Computed values

GGA-PBE run on ScAg2In (space group Fm-3m) finished: lattice constant a = 6.802 Å, density = 7.927 g/cm³, mean distance to the nearest neighbour = 2.945 Å [measured: a = 6.72 Å (diffraction)]
GGA-PBE run on Li6O2ClBr (space group P4/mmm), uniaxial strain ε = +1.2% along [001] finished: computed band gap = 4.53 eV
GGA-PBE run on Ti9Co4NiGe8 (space group Immm) finished: volume = 14.8 Å³ per atom
GGA-PBEsol run on Cd2Mg6S5Se3 (space group P3m1) finished: volume = 24.4 Å³ per atom
LDA run on SnGe2SiO8 (space group C2/m), -3% (001) biaxial strain finished: mean electron effective mass = 0.32 electron masses
GGA-PBEsol run on AlInN2 (space group P3m1) (remark: doubtful) finished: mean electronic relative permittivity = 6.657, long-wavelength refractive index (mean over directions) = 2.580
GGA-PBE run on TaNbP2 (space group Imm2), uniaxial strain ε = -0.5% along [100] finished: volume = 15.9 Å³ per atom
rSCAN run on WMoSe2Te2 (space group P-6m2) (remark: doubtful: it includes the strain energy of another functional's geometry) finished: formation energy = -0.40 eV per atom
AM05 run on Li4Fe4As3Bi (space group P4mm), spins alternating (100) planes finished: volume = 15.1 Å³ per atom
GGA-PBEsol run on cubic BSb (remark: without LO-TO splitting) finished: highest zone-center phonon frequency = 595 cm⁻¹
GGA-PBEsol run on ZrHfSi4 (space group C2/m) finished: density of states within about 0.4 eV of the Fermi level = 0.285 states/eV per atom
CHGNet 0.3.0 (machine-learned potential) run on CuAg7O4 (space group R-3m), -1% biaxial strain in the (10-10) plane finished: volume = 17.9 Å³ per atom
GGA-PBEsol run on FeIr (space group R-3m), +1.5% (0001) biaxial strain finished: strain normal to the (0001) plane = -0.701 %
r²SCAN run on hcp Al (space group P63/mmc) finished: volume = 16.0 Å³ per atom [measured: Al (Fm-3m): volume 16.60 Å³/atom (diffraction)]
GFN1-xTB (tight binding) run on Ge2Si3 (space group C2/m) finished: volume = 22.9 Å³ per atom
GGA-PBEsol run on BaTiIr6Si4 (space group P6/mmm) (remark: doubtful) finished: density of states within about 0.4 eV of the Fermi level = 0.518 states/eV per atom, largest spin moment on one atom = 0.692 μB